Simulation summary

| Compound | Space group | Case | Method | Remark | Result | measured |
|---|---|---|---|---|---|---|
| Nb4Ru(001) surface | C2/m, No. 12 | 8.5 Å film | HSE03+SOC | - | work function 3.7 eV | - |
| Fe4Ni(10-11) surface | R-3m, No. 166 | 4.2 Å film | r2SCAN+rVV10 | - | surface energy 2.7 J/m2 | - |
| YSbS3 | P21/m, No. 11 | - | r2SCAN | - | theoretical smallest direct gap 1.089 eV | - |
| TiMoSeTe3 | C2/m | sheet, 1 layer | TM | - | density of states within about 0.2 eV of the Fermi level 0.638 states/eV per atom | - |
| TiHfCN | P4/mmm, No. 123 | - | PBEsol | - | density of states within about 0.2 eV of the Fermi level 0.283 states/eV per atom; mean Fermi velocity 6.897 10⁵ m/s | - |
| Zr2Sn2S3Se5 | P3m1, No. 156 | Te_{Se} (site 2 of 5), 1 in 20 | optB86b-vdW | doubtful: it includes the strain energy of another functional's geometry | substitution energy 0.8 eV | - |
| CuIn2AsSe2(100) surface | I-4m2, No. 119 | 8.4 Å film | PBEsol | - | surface energy 0.5 J/m2 | - |
| cubic Laves phase TiCo2 | - | Cd_{Ti}, 1 in 8 | PBEsol | - | substitution energy 1.5 eV | - |
| In3Ga3Se4Te2 | Cm, No. 8 | freestanding sheet, 1 layer | LDA | doubtful | electron affinity 4.3 eV | - |
| Ba2CaWO6 (barium calcium tungsten oxide) | C2/m, No. 12 | - | SG4 | - | theoretical band gap 2.9 eV | Ba2CaWO6 (I4/m): band gap 3.6 eV (powder, diffuse reflectance) |
| CoC6N6H8O2 | C2/m | neutral H vacancy (site 2 of 3), 46-atom cell | HSE06 | - | theoretical gap between filled and empty levels 2.225 eV; net spin moment of the cell 7 μB; largest spin moment on one atom 3.042 μB | - |
| Sc6Ru5Ag | Immm, No. 71 | - | vdW-DF2 | - | theoretical band gap 0.0 eV | - |
| Au2In2BiSb | P-4m2, No. 115 | - | r2SCAN | - | density of states within about 0.4 eV of the Fermi level 0.341 states/eV per atom | - |
| PtCuAl6 | Pmmm, No. 47 | V_{Al}^{0} (site 2 of 3), 32-atom cell, from the pure elements | SevenNet-0 (machine-learned potential) | - | formation energy 0.7 eV | - |
| SnGe6Se3Te4 | Cm, No. 8 | V_{Te}^{0} (site 1 of 4), 42-atom cell | optB88-vdW | - | theoretical gap between filled and empty levels 0.000 eV | - |
| In3AlN3P(010) surface | Cm, No. 8 | 7.1 Å film | HSE06 | - | theoretical smallest direct gap 1.255 eV | - |
| Fe5NiAl6(010) surface | Cmmm, No. 65 | 18.1 Å film | PET-OMat-S (machine-learned potential) | - | surface energy 1.9 J/m2 | - |
| HfTi2Se6 | P-31c, No. 163 | - | MS-B86bl | - | density of states within about 0.4 eV of the Fermi level 0.242 states/eV per atom | - |
| Cs3KS2 | P-4m2, No. 115 | Cs_{K}^{0}, 24-atom cell, from the pure elements | r2SCAN | - | formation energy -0.1 eV | - |
| LaTe2S | Cmcm, No. 63 | - | r2SCAN+D3(BJ) | - | lattice constant a 4.256 Å; lattice constant b 25.23 Å; lattice constant c 4.263 Å; density 6.184 g/cm³; mean distance to the nearest neighbour 2.941 Å; mean spacing of the layers 12.61 Å | - |
| Sc2Bi3SbTe9 | P1, No. 1 | V_{Te}^{0} (site 6 of 9), 30-atom cell, from the pure elements | SevenNet-0+D3(BJ) (machine-learned potential) | - | formation energy 1.4 eV | - |
| BaSrIrGa | Cm, No. 8 | - | SG4 | - | volume 34 Å³/atom | - |
| SrLaAsSe | R3m, No. 160 | Br_{Se}, 1 in 7 | HSE06 | doubtful: it includes the strain energy of another functional's geometry | substitution energy 0.7 eV | - |
| Ir4Cu | I4/m, No. 87 | - | PBEsol | - | density of states within about 0.4 eV of the Fermi level 0.932 states/eV per atom | - |
| Ca2PbI6 | P-31m, No. 162 | freestanding sheet, 2 layers | HSE06+D3 | - | ionization potential 7.0 eV | - |
| PtSbAs | P213 | - | HSE06 | - | theoretical widest gap near the Fermi level 0.329 eV; theoretical gap between filled and empty levels 0.329 eV | - |
| SrLaGe4(100) surface | I-4m2, No. 119 | 6.7 Å film | HSE06 | - | density of states within about 0.2 eV of the Fermi level 0.378 states/eV per atom | - |
| Hg3ZrSe2Br6(001) surface | P21/c, No. 14 | 13.5 Å film | PBEsol | - | surface energy 0.3 J/m2 | - |
| MnFe6CoB4 | Cmm2, No. 35 | V_{Fe}^{0} (next to 4 B, 10 Fe and 1 Mn), 36-atom cell, from the pure elements | PBEsol | - | formation energy 2.1 eV | - |
| MnFeSn4 | I422 | (100) surface, 12.9 Å film | HSE06 | doubtful | work function 4.3 eV | - |
| YSi3 | I4/mmm, No. 139 | W_{Y} (17-fold site), 1 in 8 | PBEsol | - | density of states within about 0.4 eV of the Fermi level 0.405 states/eV per atom | - |
| Au3In4 | C2/m, No. 12 | V_{In}^{0} (10-fold site), 28-atom cell, Au-rich | PET-MAD-S 1.6 (machine-learned potential) | doubtful | formation energy 0.3 eV | - |